## Ca3Pd3In in Cmcm
r2SCAN results
volume: 23.3 Å³ per atom

## ScInO3 in R3c
HSE06 results
least vertical distance from the electrons' band to the next, near its edge, in HSE06, up to 5 eV: 2.47 eV

## LiLuCl4 in P2/c
r²SCAN+U, at the ground state's structure results
estimated depth of Ce³⁺'s 5d level below the conduction band: 1.47 eV

## Li4Ta3NbO12 in R3
r²SCAN+rVV10 results
shear modulus: 89 GPa
Young's modulus: 218 GPa

## GaAlAsP in I212121
HSE06 results
complexity factor of the holes in HSE06: 1.8
hole mass in HSE06, in the lightest direction: 0.54 mₑ
hole mass in HSE06, in the heaviest direction: 0.56 mₑ
least vertical distance from the holes' band to the next, near its edge, in HSE06: 0.01 eV
assured complexity factor of the holes in HSE06: 1.8
assured density-of-states mass of the holes in HSE06: 0.81 mₑ

## Ga11Si36C36SbN12 in Cm
r2SCAN results
net moment: 0.00 μB per atom

## TiSnO4 in Cmmm
G₀W₀@r²SCAN results
theoretical excess of the least direct gap over the band gap by G0W0, before the exciton: 0.00 eV

## (10-10) Sc3GaN2 surface in P63/mmc
r2SCAN results
remark: on (10−10), next to Ga and Sc
energy of H2's fragments side by side in r2SCAN: -0.65 eV

## CsTeSe3 in P21/c
r²SCAN+rVV10 results
net moment: 0.00 μB per atom

## K4HfSe4 in P42/nmc
r²SCAN+rVV10 results
theoretical band gap: 3.24 eV

## NaGeTaO5 in C2/c
r2SCAN results
energy of formation: -2.50 eV per atom

## In2AsS in P4/mmm, (110) surface
RPBE results
adsorption energy of whole H2O in RPBE: -0.14 eV

## Cu2HgSiTe4 in I-42m
HSE06+D3 results
volume: 26.7 Å³ per atom

## (701) LaMg4Cu2 surface in P42/mnm
r2SCAN results
work function: 3.30 eV

## Mo32TeS63 in P3m1
r²SCAN+rVV10 results
density: 4.95 g/cm³
energy above competing phases: 2 meV/atom
cohesive energy: 5.02 eV/atom

## MgIn2N2 in R-3m
a hybrid's calculation of manganese's light (HSE06 ΔSCF on r²SCAN+U's structure, scaled to measurement) results
energy of Mn²⁺'s emission: 1.913 eV

## clinopyroxene zinc metasilicate in C2/c
the study of doping limits (r²SCAN, against HSE06's band edges) results
n-type doping limit below the conduction-band bottom: 0.70 eV

## Bi3SbTe2 in P-3m1
r²SCAN+rVV10 results
shear modulus: 21 GPa
Young's modulus: 52 GPa

## Y2Cu3Si in Pmm2
r2SCAN results
net moment: 0.00 μB per atom

## MgAs4 in P41212
r²SCAN+rVV10 results
net moment: 0.00 μB per atom

## Ti6CN2 in P42/mnm
r2SCAN results
volume: 12.5 Å³ per atom

## Ir3Ge in I4/mcm
r2SCAN results
volume: 14.3 Å³ per atom

## Ir3Si2 in P-3m1
r²SCAN, at 300 K with vibrations results
volume at 300 K with vibrations by r2SCAN: 14.22 Å³ per atom

## CuGa2Te4 in I-4
r²SCAN+rVV10 results
volume: 28.6 Å³ per atom

## Ti2VMo2 in R-3m
r2SCAN results
remark: the magnetic order is undecided
largest atomic moment: 0.30 μB
magnetisation: 0.09 T
size of the spin polarisation at Fermi level: 0.00 %

## Zr2O in P312
r2SCAN results
shear modulus: 83 GPa
Young's modulus: 214 GPa

## La3AgSiSe7 in P63
HSE06 results
theoretical band gap: 2.32 eV

## SrSnGeO5 in C2/c
r2SCAN results
density: 5.49 g/cm³
energy above competing phases: -21 meV/atom
cohesive energy: 5.15 eV/atom

## MnPtBe2 in Fm-3m, (111) surface
r2SCAN results
surface energy: 1.91 J/m²

## (10-13) CaZnPb surface in P63mc
r2SCAN results
surface energy: 0.79 J/m²

## LiSnBr3 in R3c, (21-31) surface
r²SCAN+rVV10 results
surface energy: 0.25 J/m²

## ScBr (scandium monobromide) in R-3m, (0001) facet
r²SCAN+D4 results
surface energy: 0.10 J/m²